Simulation summary

3C-SiC (space group F-43m), +1% biaxial strain in the (111) plane, other dimensions held | Tersoff (force field) (remark: without LO-TO splitting) | maximum zone-center phonon frequency (no LO-TO splitting): 977 1/cm; vs expt.: unstrained SiC (3C (zinc blende), F-43m): highest zone-centre phonon 797.5 cm⁻¹ (292 K, FTIR reflectance)
Ta₃Mo₃N₄ (space group P4mm) | PBEsol | density: 12.94 g/cm³ | average nearest-neighbor distance ⟨d_NN⟩: 2.156 angstrom | unit cell dimension a: 3.018 angstrom | length of lattice vector c: 12.49 angstrom | average distance from the Mo site to its first coordination shell: 2.173 angstrom